Computed values

We ran HSEsol on olivine-type BeAl2O4 and found that its computed minimum direct band gap is 8.48 eV. When it is measured, the band gap is 9.0 eV (single crystal, 300 K, estimate from VUV reflection and luminescence excitation spectra).

We ran vdW-DF3-opt2 on orthorhombic La3CuO2S3 (Pnma) and found that its formation enthalpy is -2.58 eV per atom.

We ran r2SCAN+rVV10 on hexagonal Yb2Ni12P7 (P-6) and found that its longitudinal sound velocity is 5.79 km s⁻¹, its S-wave velocity VS is 2.93 km s⁻¹ and its TD is 426 K.

We ran r2SCAN-L on monoclinic Tl2BiP2S7 (C2/c) and found that its computed bandgap energy is 2.25 eV.

We ran revPBE on Ir2S3 (Pbcn) and found that its average volume per atom is 16.2 A^3/atom.

We ran DD-r2SCANH on rock-salt LaP (geometry optimized with r2SCAN) (remark: without spin–orbit coupling, which may invert its bands) and found that its computed bandgap energy is 0.26 eV.

We ran GGA-PBEsol on trigonal Ba3MgNb2O9 (P-3m1) and found that its formation enthalpy is -3.02 eV per atom.

We ran B3LYP on orthorhombic InBr (Cmcm) (remark: it relaxed far from the starting structure) and found that its average volume per atom is 63.5 A^3/atom. Measurements on it find a volume of 32.67 Å³/atom (diffraction).

When tetragonal LaAgSb2 (P4/nmm) is calculated with r2SCAN+D3, the average volume per atom is 26.3 A^3/atom.

When cubic Cs (Fm-3m) is calculated with vdW-DF2, the average volume per atom is 108.4 A^3/atom. In the lab, Cs (Im-3m) shows a volume of 110.45 Å³/atom (5 K, diffraction).

We ran B3LYP on spinel Yb2CdS4 and found that its Yb spin moment is 0.95 μB.

When orthorhombic LiGaS2 is calculated with DFT-LDA, the formation enthalpy is -1.07 eV per atom.